GaLaCaGe in Amm2 by PET-OMat-S (machine-learned potential) => bulk modulus 50 GPa
RuCuSi2 in P4/mmm by PET-OMat-S (machine-learned potential) => formation energy -0.1 eV/atom
SrMgZrVO6 in F-43m by PET-OMat-S (machine-learned potential) => lowest optical phonon at the zone centre (negative if imaginary) -245.8 cm⁻¹
HfSmSi in I4/mmm by SevenNet-l3i5 (machine-learned potential) => bulk modulus 80 GPa
NbCuO3 in C2/m, +1.5% strain applied along the [100] axis by r2SCAN meta-GGA => volume 14 Å³/atom; vs measured: unstrained NbCuO3 (C2/m): volume = 13.54 Å³/atom (diffraction)
Cd3BeSe4 in R3m by BEEF-vdW => volume 27 Å³/atom
AlRbAsH in P63mc by DD-r2SCANH => computed band gap 3.2 eV
Cu4AuAg in C2/m, -1.5% strain applied along the [010] axis by r2SCAN meta-GGA => longest distance from Cu to its first shell of neighbours 2.883 Å, mean transverse strain 0.704 %